Calculated properties

BEEF-vdW run on cubic LaAu [Pm-3m, no. 221] finished: formation energy from the elements = -0.8 eV atom⁻¹
DFT-r2SCAN run on trigonal SrMgAg₂In₂ [P-3m1, no. 164], biaxial ε∥ = +0.5%, (0001) plane finished: strain perpendicular to the (0001) plane = -0.261 %
rev-vdW-DF2 run on VTiSe3Te [Cm] finished: spin polarisation of the electronic states near the Fermi level = 47.81 %, largest on-site spin moment = 1.087 μB
DFT-r2SCAN run on tetragonal Mn₆SiGeC₂ [I-42m, no. 121], biaxial ε∥ = +3%, (001) plane finished: cell volume per atom = 12 A^3/atom
optB88-vdW run on monoclinic La₃Cu₂Sn₄ [C2/m, no. 12], lattice fixed to that of La₃Au₂Sn₄ finished: DOS within ~0.2 eV of EF = 0.458 states/eV per atom
DFT-r2SCAN run on trigonal Sr₅PbSe₆ [P-31m, no. 162] finished: reciprocal of the direction-averaged inverse hole effective mass = 0.601 mₑ, G_VRH = 26.57 GPa, E_Hill = 66.58 GPa, second-order elastic constant C11 = 74.02 GPa, second-order elastic constant C12 = 31.54 GPa
optPBE-vdW run on NaScS2 [R-3m] finished: cell volume per atom = 20 A^3/atom
r2SCAN+D3(BJ) run on trigonal HfNbPtS₆ [P3m1, no. 156], -4.5% biaxial strain in (0001), no Poisson relaxation finished: ⟨dNN⟩ = 2.430 Å, shortest Nb nearest-neighbour distance = 2.465 Å, distance from niobium to the furthest atom in its first coordination sphere = 2.465 Å
DFT-PBEsol run on Heusler NbCo₂Al [Fm-3m, no. 225] finished: DOS within ~0.2 eV of EF = 0.394 states/eV per atom, mean Fermi speed = 2.869 10⁵ m/s, spin polarisation of the electronic states near the Fermi level = 39.19 %, largest on-site spin moment = 1.028 μB [observed: ordered moment 0.67 μB (for Co)]
DFT-PBEsol run on tetragonal SiPd₂ [I4/mmm, no. 139], [100], [001] shear strain component = +3.38% finished: DOS within ~0.2 eV of EF = 0.351 states/eV per atom, energy relative to the unstrained structure = 3.506 meV/atom, τ_shear = 2.399 GPa
DFT-r2SCAN run on tetragonal Ni₄FeAl₅ [P4/mmm, no. 123] finished: DOS within ~0.2 eV of EF = 0.446 states/eV per atom
DFT-HSE06 run on rhombohedral Pb₃Ge₂O₇ [R-3c, no. 167], lattice fixed to that of Pb₃Si₂O₇ finished: calculated direct gap Eg,dir = 2.782 eV
PET-OMat-S (machine-learned potential) run on rhombohedral Eu₄MgIn₃ [R-3m, no. 166], lattice fixed to that of Ca₄MgIn₃ finished: K0 = 40 GPa
GLLB-SC run on trigonal Cd₃Zn₃Se₅Te [P3m1, no. 156] finished: CBM effective mass = 0.10 mₑ
DFT-HSE06 run on tetragonal CaCu₆Si₂ [P4/mmm, no. 123] finished: K0 = 104 GPa
BEEF-vdW run on trigonal Ti₂SnS₃Se₃ [P3m1, no. 156] finished: DOS within ~0.2 eV of EF = 0.192 states/eV per atom
DFT-PBEsol run on cubic VIr₃ [Pm-3m, no. 221] finished: cell volume per atom = 14 A^3/atom [observed: volume 13.83 Å³/atom (diffraction)]
DFT-r2SCAN run on cubic YbPt [Pm-3m, no. 221] (remark: doubtful) finished: cell volume per atom = 20 A^3/atom [observed: YbPt (Pnma): volume 20.63 Å³/atom (diffraction)]
DFT-r2SCAN run on monoclinic TiAl₅TaRe₂ [Cm, no. 8] finished: mass density = 8.947 g/cm3, ⟨dNN⟩ = 2.650 Å, a = 9.650 Å, b lattice parameter = 3.264 Å, c-axis length = 9.133 Å, angle β between the conventional lattice vectors a and c = 108.2 degrees
DFT-r2SCAN run on KRuO3 [R-3], +1.5% biaxial strain in the (0001) plane finished: cell volume per atom = 15 A^3/atom
DFT-PBEsol run on monoclinic Ga₇P₂As₃Sb₂ [Cm, no. 8], under an applied pressure of 2 GPa finished: energy at which optical absorption first reaches 10 per micrometre = 1.819 eV, reflectivity R(λ = 589 nm) = 43.80 %, index of refraction at 589 nm = 4.548, optical extinction coefficient at a wavelength of 589 nm = 1.261, index of refraction at 193 nm = 0.993, optical extinction coefficient at a wavelength of 193 nm = 2.597
DFT-PBEsol run on wurtzite-derived Mg₂SbN₃ finished: G_VRH = 58.32 GPa, E_Hill = 150.8 GPa, Poisson's ratio (Hill) = 0.293, polycrystalline longitudinal sound velocity = 6.779 km/s, polycrystalline transverse sound velocity = 3.668 km/s
evGW0@r2SCAN run on monoclinic TlAlPAs [Cm, no. 8], lattice fixed to that of InAlPAs finished: calculated direct gap Eg,dir = 1.096 eV
rSCAN run on orthorhombic Au₆InSn [Cmmm, no. 65] finished: reflectivity R(λ = 589 nm) = 74.30 %, index of refraction at 589 nm = 1.683, optical extinction coefficient at a wavelength of 589 nm = 4.359, index of refraction at 193 nm = 1.180, optical extinction coefficient at a wavelength of 193 nm = 1.763
DFT-PBEsol run on cubic TiMnCo₄ [F-43m, no. 216], biaxial ε∥ = +3%, (001) plane finished: DOS within ~0.2 eV of EF = 1.109 states/eV per atom, spin polarisation of the electronic states near the Fermi level = -52.88 %, largest on-site spin moment = 3.383 μB, magnetocrystalline anisotropy energy (positive for an easy axis) = 0.065 meV/atom, uniaxial magnetocrystalline anisotropy constant Ku (positive for easy axis) = 0.867 MJ/m³, μ_orb of the most magnetic element = 0.025 μB
DFT-HSE06 run on phi-AgIn₂ [I4/mcm, no. 140], uniaxial strain ∥ [001]: +1.5%, transverse dimensions constant (remark: doubtful: the k-mesh, or the interpolation on it, may be too coarse) finished: energy relative to the unstrained structure = 1.225 meV/atom, uniaxial tensile stress (negative in compression) = 0.923 GPa
DFT-PBEsol run on MgB2GeO6 [R-3] finished: static dielectric constant ε0 = 9
SG4 run on cubic NiHgC₆N₆ [Fm-3m, no. 225] finished: reciprocal of the direction-averaged inverse hole effective mass = 1.112 mₑ, G_VRH = 5.96 GPa, E_Hill = 17.16 GPa, second-order elastic constant C11 = 61.04 GPa, second-order elastic constant C12 = 40.81 GPa
MACE-MPA-0 (machine-learned potential) run on orthorhombic Sr₂Al₂O₅ [Immm, no. 71] finished: formation energy from the elements = -2.8 eV atom⁻¹
BEEF-vdW run on CoPd4In5 [P4/mmm] finished: formation energy from the elements = -0.3 eV atom⁻¹
DFT-PBEsol run on tetragonal MnIn [P4/mmm, no. 123] finished: magnetic moment = 1.4 μ_B/atom
optB88-vdW run on triclinic C₂₂H₂₅Br₂NO₂S₂Si [P-1, no. 2] (remark: doubtful: it includes the strain energy of another functional's geometry) finished: formation energy from the elements = -0.1 eV atom⁻¹